DFT results

MS2 predicts that B2 zirconium cobalt has a spin moment of Zr of 0.15 μB and a spin moment of Co of 1.38 μB.
HSE06 gives gupeiite (triiron silicide) (remark: in its own antiferromagnetic order) a net moment of 0.00 μB/atom. In experiments on it, the saturation moment per atom is 1.27 μB (D0_3, 6.5 K, bulk, prepared at 800 C).
BLYP predicts that rock salt yttrium monosulfide has a volume of 22.2 Å³/atom. Experiment gives YS (Fm-3m) a volume of 20.65 Å³/atom (diffraction).
B3LYP gives silicon pyrophosphate [Pa-3, #205] a highest phonon at Γ with LO-TO splitting of 1354 cm⁻¹.
vdW-DF-cx gives Hg7InS6Cl5 [P-1] a volume of 25.1 Å³/atom. In the lab, it shows a volume of 25.02 Å³/atom (293 K, diffraction).
GGA-PBEsol gives cesium silver antimony chloride double perovskite a lattice constant a of 10.567 Å. Experiment gives it a = 10.713 Å (powder X-ray diffraction).
G0W0 from HSE06 predicts that VAgCs2S4 [Fddd, #70] (at the r2SCAN+rVV10 geometry) has a calculated band gap of 3.00 eV.
AM05 predicts that cubic cadmium fluoride (remark: without LO-TO splitting) has a top optical phonon of 294 cm-1. In the lab, CdF2 (Fm-3m) shows a highest zone-centre phonon of 315 cm⁻¹ (300 K, Raman scattering).
BLYP gives cuprous chromite [R-3m, #166] (remark: the highest polar mode's) a TO phonon at Γ of 621 cm⁻¹.
revPBE+D3 predicts that calcium metaniobate [Pbcn, #60] has a static permittivity of 20.5. As measured, it has a static permittivity of 18.1 (powder, microwave dielectric measurement).
GGA-PBEsol predicts that D88 pentatitanium trisilicide has an energy of formation of -0.83 eV/atom. As measured, it has a formation enthalpy of -580 kJ/mol (298 K).
B3LYP predicts that alpha-copper indium diselenide has a calculated band gap of 0.91 eV. In the lab, it shows a band gap of 1.02 eV (chalcopyrite, approximate).
optB86b-vdW predicts that cotunnite-type thorium disulfide has a volume of 22.2 Å³/atom. In experiments on ThS2 (Pnma), the volume is 22.25 Å³/atom (diffraction).
optB88-vdW predicts that Cs2HgSn3Se8 [P212121] has a volume of 33.9 Å³/atom. When it is measured, the volume is 33.20 Å³/atom (293 K, diffraction).
AM05 gives AlB2-type vanadium diboride an energy of formation of -0.82 eV/atom. In experiments on it, the formation enthalpy is -48.7 kcal/mol, or -0.704 eV/atom (298 K).
rev-vdW-DF2 gives CuInTe2 [I-42d] an isotropic shear modulus of 18.7 GPa, an isotropic Young's modulus of 49.3 GPa, an isotropic Poisson's ratio of 0.319, an elastic constant C11 of 60.7 GPa, an elastic constant C12 of 38.4 GPa and an elastic constant C13 of 37.5 GPa. When it is measured, the Young's modulus is 64 GPa (chalcopyrite, ultrasound) and the Poisson's ratio is 0.313.
optB88-vdW gives Rb(H2SeO3)(HSeO3) [P212121] a calculated band gap of 4.01 eV. In the lab, it shows an optical gap of 4.84 eV (single crystal, 293 K, optical absorption edge).
r²SCAN gives rutile manganese(II) fluoride a volume of 13.1 Å³/atom. Experiment gives it a volume of 13.11 Å³/atom (diffraction).
BLYP gives gadolinium hexaboride [Pm-3m, #221] a lattice constant a of 4.141 Å. In the lab, it shows a = 4.106 Å (CaB6 type).
LAK gives Zn3P2S8 [P-4n2, #118] (r2SCAN-optimized structure) a calculated band gap of 2.99 eV. Measurements on it find a band gap of 3.12 eV (optical).
r2SCAN0 predicts that Li2In2GeS6 [Cc] has a lattice constant a of 12.246 Å, a lattice constant b of 7.141 Å, a lattice constant c of 12.195 Å and a cell angle β of 110.04 degrees. Measurements on it find a = 12.165, b = 7.084, c = 12.131 Å (single crystal, 296 K, single-crystal diffraction, on the paper's own axes).
r2SCANh gives rhodochrosite (MnCO3) [R-3c] an isotropic shear modulus of 48.6 GPa, an isotropic Young's modulus of 128 GPa, an isotropic Poisson's ratio of 0.314, an elastic constant C11 of 224 GPa, an elastic constant C12 of 95.6 GPa and an elastic constant C13 of 77.4 GPa. In the lab, it shows a C11 of 224 GPa (Brillouin scattering), a C12 of 93 GPa (Brillouin scattering) and a C13 of 76 GPa (Brillouin scattering).
CAM-B3LYP gives MgCu2SiS4 [Pmn2_1, #31] (r2SCAN-optimized structure) a calculated least direct gap of 5.97 eV. In experiments on it, the band gap is 3.2 eV (powder, UV/Vis/NIR diffuse reflectance).
rev-vdW-DF2 gives In3AgK2Se6 [C2/c, #15] a volume of 30.4 Å³/atom. Experimentally, it has a volume of 29.69 Å³/atom (293 K, diffraction).
LC-ωPBE predicts that Ruddlesden–Popper Ti2Sr3O7 (r2SCAN-optimized structure) has a calculated least direct gap of 8.90 eV.
PET-MAD (a learned potential that was trained on r2SCAN), at its own relaxed structure and not DFT's predicts that strontium tetraborate [Pmn2_1, #31] has an energy of formation of -2.84 eV/atom. Experiment gives it a formation enthalpy of -3332.6 kJ/mol (orthorhombic, 298 K).
rev-vdW-DF2 predicts that Cu4KAsS4 [P2_1, #4] has a calculated least direct gap of 1.23 eV.
PBE+D3 predicts that LaIr2 [Fd-3m] has a volume of 18.7 Å³/atom. Experiment gives it a volume of 18.92 Å³/atom (diffraction).
AM05 gives rock salt strontium selenide an isotropic shear modulus of 28.2 GPa, an isotropic Young's modulus of 69.5 GPa, an isotropic Poisson's ratio of 0.230, an elastic constant C11 of 99.0 GPa, an elastic constant C12 of 14.8 GPa and an elastic constant C13 of 14.8 GPa.
r²SCAN gives diopside (calcium magnesium metasilicate) a calculated band gap of 5.96 eV.
r²SCAN gives hexagonal vanadium disilicide a volume of 12.5 Å³/atom. As measured, VSi2 (P6422) has a volume of 12.82 Å³/atom (diffraction).
vdW-DF3-opt2 predicts that Ti2GeC MAX phase [P63/mmc] has a lattice constant a of 3.074 Å and a lattice constant c of 12.894 Å. Experiment gives it a = 3.07, c = 12.93 Å (MAX phase).